At the DFT-PBEsol level, Y<sub>2</sub>TaPt<sub>4</sub>Ge<sub>3</sub> [C222, #21] shows an average DOS within approximately ±0.4 eV of the Fermi level of 0.573 states/eV per atom.
According to N12, the Ta<sub>3</sub>Mo (100) surface [C2/m, #12] (t<sub>film</sub> = 4.6 Å) (remark: doubtful: it includes the strain energy of another functional's geometry) has a surface energy per unit area of 2.87 J/m².
In the lab, HgCr2O4 (Fd-3m) shows an ordered moment of 1.74 μB (for Cr, assuming a single magnetic phase, at a low temperature, by neutron diffraction, on a polycrystal). At the DFT-PBEsol level, HgCr<sub>2</sub>O<sub>4</sub> [I4<sub>1</sub>/amd, #141] shows a maximum spin magnetic moment on a single atom of 2.321 μ_B.
At the DFT (r2SCAN) level, the (11-20) surface of LiMnIrO6 [P312] (7.5 Å film) (remark: doubtful) shows an average distance from each atom to its closest neighbor of 1.774 angstrom, a geometric slab thickness excluding atomic radii of 7.703 angstrom and a shortest interatomic contact of 1.587 angstrom.
At the r2SCAN+D3(BJ)-ATM level, the neutral Ga self-interstitial in Ca<sub>2</sub>Zn<sub>7</sub>Ga [P-4m2, #115] (supercell size: 30 atoms, reference: pure elements) (remark: doubtful: it includes the strain energy of another functional's geometry) shows an energy of formation of 1.31 eV.
At the EV93 level, a neutral Pd-on-Pt antisite (next to 5 Ge, 2 Pd, 2 Pt and 1 Si) in Pd3Pt5Si2Ge6 [Pm] (32-atom cell) shows an average DOS within approximately ±0.4 eV of the Fermi level of 0.282 states/eV per atom.
According to DFT (r2SCAN), substitutional Sc in body-centered cubic Mo (sublattice concentration 1/32) (remark: doubtful) has an average DOS within approximately ±0.4 eV of the Fermi level of 0.550 states/eV per atom.
At the r2SCAN+D3(BJ) level, P substituting for Te (site 2 of 2) in In4Te2SeS [R3m] (1 in 8) shows a substitution energy E<sub>sub</sub> of 1.32 eV.